First-principles data

SiO2 [I41/amd] | rigid-ion Morse (force field) (remark: doubtful: it relaxed to a cell whose proportions differ from the given one's by over 8%; without LO-TO splitting) | ω_max(Γ) 961 1/cm [experiment: SiO2 (rutile (stishovite), P42/mnm): highest zone-centre phonon 967 cm⁻¹ (Raman scattering)]
Ge5SSe3Te [R3m] | HSE12 | computed lowest direct band-gap energy E_dir 1.098 eV
Sr-Ca-Rh compound SrCa3Rh [Pm-3m] | r²SCAN | E_f -0.21 eV/atom
Ti-Pt compound TiPt3 [I4/mmm] | RPA@r2SCAN | E_f -0.85 eV/atom
Cd2STe [P3m1] | PET-OMAD-S (machine-learned potential) | mean phonon thermal conductivity κ_ph at a temperature of 300 K 3.801 W/mK | 300 K lattice thermal conductivity (LTC) transverse to the c axis 3.991 W/mK | c-axis lattice thermal conductivity at 300 K 3.422 W/mK | isotropic average of the lattice thermal conductivity tensor at 300 K in the absence of isotopic disorder 3.865 W/mK
AlInPAs [P3m1], [1-100] axis strained by -4.5%, remaining dimensions unchanged | r²SCAN | E(ε) − E(0) 20.47 meV atom⁻¹ | tension-positive uniaxial stress -6.101 GPa
Fe2BaPAs [I4mm], -0.75% [100] uniaxial strain | GGA-PBEsol | V/N 17.9 A^3/atom
Ge5Si [I-4m2], -0.8% biaxial strain in the (001) plane | GGA-PBEsol | E(ε) − E(0) 1.224 meV atom⁻¹ | half-trace of the in-plane stress tensor (compression negative) -1.113 GPa